First-principles data

Task: estimate the r2SCAN+rVV10 result for C20H20AsF6O4S8 [P-1, no. 2].
Answer: avg. Bader charge (C) 0.09 e, avg. Bader charge (H) 0.07 e, avg. Bader charge (As) 3.26 e, avg. Bader charge (O) -1.12 e, avg. Bader charge (S) 0.29 e and avg. Bader charge (F) -0.71 e

Task: estimate the r2SCAN+rVV10 result for Cs3K2AgSb2 [R-3m, no. 166].
Answer: energy spacing of the two uppermost valence bands 0.00 eV

Task: estimate the r2SCAN+U result for orthorhombic perovskite sodium uranate(V).
Answer: 6d-projected electron count per U site in the occupied bands 1.6, DOS-weighted average of E − E_VBM over occupied U 6d states -3.88 eV, 5f-projected electron count per U site in the occupied bands 2.5, DOS-weighted average of E − E_VBM over occupied U 5f states -1.52 eV, 2p-projected electron count per O site in the occupied bands 4.7 and DOS-weighted average of E − E_VBM over occupied O 2p states -2.83 eV

Q: What does r2SCAN+rVV10 give for K2Ce2TiS6 [C2/m]?
A: The atomic volume is 27.4 A^3/atom.

Task: estimate the r²SCAN result for Cu6GaGe [Pmm2, no. 25].
Answer: Re εr at 633 nm wavelength -7.5 and imaginary permittivity ε″ at 633 nm 6.8

Q: What does r²SCAN give for MnNi15Al4 [P4/mmm, no. 123]?
A: The shear modulus μ is 101 GPa, the Young's modulus E is 258 GPa, the Poisson coefficient is 0.28, the volumetric mass density is 7.87 g cm⁻³, the hydrostatic bulk modulus is 198 GPa and the elastic anisotropy (universal index) is 1.3.

Task: estimate the r²SCAN result for ZrPtSi2 [Cmcm, no. 63].
Answer: interband contribution to ε2 at 0.5 eV 55, interband contribution to ε2 at 0.75 eV 45, interband contribution to ε2 at 1 eV 34, interband contribution to ε2 at 1.25 eV 31, interband contribution to ε2 at 1.5 eV 26 and interband contribution to ε2 at 2 eV 23

Task: estimate the r²SCAN result for zabuyelite (lithium carbonate).
Answer: electron effective mass along [010] 1.2 m_0, electron effective mass at 7° from c* 1.6 m_0 and effective mass of electrons at an angle of 7° to the crystallographic a axis 6.8 m_0

Task: estimate the r2SCAN+rVV10 result for Ba8AuP5 [I-4, no. 82].
Answer: density of states effective mass for electrons 4.6 m_0, effective DOS Nc (T = 300 K) 2.5e+20 cm⁻³, energy separation to the next conduction band 0.06 eV, hole effective mass 2.5 m_0, hole DOS mass mdh 6.2 m_0 and hole effective density of states (Nv) at 300 K 3.9e+20 cm⁻³

Task: estimate the r2SCAN+rVV10 result for BaAg6Bi2 [P4/mmm].
Answer: density of states at the Fermi level 0.32 per eV per atom

Task: estimate the r2SCAN+rVV10 result for RbLi2BiCl6 [R-3, no. 148].
Answer: ∂Eg/∂p 27.6 meV/GPa, calculated V(dE_g/dV) -0.46 eV, calculated dE_g^dir/d ln V -0.33 eV and hydrostatic bulk modulus 16.5 GPa

Task: estimate the r²SCAN result for Rb3Ca2BiO6 [C2/m, no. 12].
Answer: shear modulus μ 41.7 GPa, Young's modulus E 105 GPa, Poisson coefficient 0.26, volumetric mass density 5.26 g cm⁻³, hydrostatic bulk modulus 73.7 GPa and elastic anisotropy (universal index) 0.47

Task: estimate the r²SCAN result for WNiPd [Cmcm].
Answer: reflectance dip wavelength 740 nm and R_min at the reflectivity dip 57 %

Task: estimate the r²SCAN result for LaMgAu4Al2 [R-3m, no. 166].
Answer: C_abs/V of a small sphere in water (400–700 nm) 19 μm²/μm³ and C_abs/V of a small sphere in water (700–1350 nm) 3.4 μm²/μm³

Q: What does r²SCAN give for GdHPo [P-6m2, no. 187]?
A: The net spin moment is 0.00 μ_B/atom.

Q: What does r²SCAN give for Cm3Si2S8Br [C2/c]?
A: The nearest-neighbour Si–S distance is 2.11 Å, the closest curium–sulfur separation is 2.87 Å and the closest curium–bromine separation is 2.94 Å.

Task: estimate the HSE06 result for BaCdNiF6 [P-31c].
Answer: calculated minimum vertical gap between the valence and conduction bands 5.61 eV

Q: What does r²SCAN give for La12Ga9Ge11 [Amm2, no. 38]?
A: The nearest-neighbour Ga–Ge distance is 2.64 Å, the nearest-neighbour spacing d(Ge–Ge) is 2.66 Å, the nearest-neighbour La–Ga distance is 3.05 Å and the nearest-neighbour La–Ge distance is 3.15 Å.

Task: estimate the r²SCAN result for NaSrFeH6 [F-43m, no. 216].
Answer: principal component of the electric field gradient at the sodium site 0.127 ×10²¹ V/m², Na quadrupolar asymmetry parameter ηQ 0.00, Na NQCC (absolute value) 0.320 MHz, highest NQR transition frequency for Na 0.160 MHz, principal component of the electric field gradient at the strontium site 1.01 ×10²¹ V/m² and Sr quadrupolar asymmetry parameter ηQ 0.00

Q: What does r²SCAN give for MgS (magnesium sulphide) [R3m, no. 160]?
A: The K0 is 60 GPa.
Experiment gives MgS (Fm-3m) a bulk modulus of 78.9 GPa (powder, high-pressure equation of state).

Task: estimate the r²SCAN result for Ag8Sn3 [C2/m, no. 12].
Answer: atomic volume 19.1 A^3/atom

Task: estimate the r²SCAN result for Sc3Au2Zn2 [Cmmm, no. 65].
Answer: K0 99 GPa

Q: What does r²SCAN give for Ti3W [Fm-3m, no. 225]?
A: The mean Bader basin volume V_Bader of Ti is 12.1 Å^3 and the mean Bader basin volume V_Bader of W is 29.7 Å^3.

Task: estimate the r²SCAN result for Ca2Au3Al4Ge2 [Cmmm, no. 65].
Answer: hyperbolic spectral bandwidth Δ(ħω) 0.00 eV and mean imaginary part of the interband dielectric function from 800 to 2500 nm 27

Task: estimate the r²SCAN result for AgCuPu2O8 [P-1, no. 2].
Answer: average electron effective mass 4.90 m_0

Q: What does r2SCAN+rVV10 give for YUPo4 [Imm2]?
A: The nearest-neighbour Y–Po distance is 3.12 Å, the nearest-neighbour spacing d(Po–Po) is 3.16 Å and the nearest-neighbour U–Po distance is 3.17 Å.

Task: estimate the r²SCAN result for TlBa3RhO6 [R-3c].
Answer: in-plane (ab) hole effective mass 9.7 m_0 and c-axis hole effective mass 1.5 m_0

Q: What does r2SCAN+U+rVV10 give for Fe2CrCl8 [Cm, no. 8]?
A: The principal component of the electric field gradient at the chromium site is 0.59 ×10²¹ V/m², the Cr quadrupolar asymmetry parameter ηQ is 0.30, the Cr NQCC (absolute value) is 2.15 MHz and the highest NQR transition frequency for Cr is 1.09 MHz.

Task: estimate the r²SCAN result for Cs3TcH8 [I-42m, no. 121].
Answer: energy spacing of the two uppermost valence bands 2.30 eV

Task: estimate the r²SCAN result for Zr3TiAs2P2 [P3m1, no. 156].
Answer: interband contribution to ε2 at 0.5 eV 50, interband contribution to ε2 at 0.75 eV 42, interband contribution to ε2 at 1 eV 35, interband contribution to ε2 at 1.25 eV 28, interband contribution to ε2 at 1.5 eV 22 and interband contribution to ε2 at 2 eV 20

Task: estimate the r²SCAN result for Mg5In4Ga2 [Pbam, no. 55].
Answer: mean Bader basin volume V_Bader of Mg 7.9 Å^3, mean Bader basin volume V_Bader of In 34.1 Å^3 and mean Bader basin volume V_Bader of Ga 32.0 Å^3

Task: estimate the r²SCAN result for LiYF4 (yttrium lithium fluoride) [I41/a, no. 88].
Answer: density of states effective mass for electrons 16 m_0, effective DOS Nc (T = 300 K) 1.6e+21 cm⁻³, energy separation to the next conduction band 0.00 eV, hole effective mass 11 m_0, hole DOS mass mdh 21 m_0 and hole effective density of states (Nv) at 300 K 2.4e+21 cm⁻³